Simulation summary

holmium orthoferrite perovskite; r²SCAN (remark: 4f moments left out); m_spin(Fe): 3.80 μB [measured: ordered moment = 4.6 μB (for Fe, neutron diffraction)]
YbIn3 [Pm-3m]; AM05; lattice parameter a: 4.558 angstrom [measured: a = 4.611 Å (diffraction)]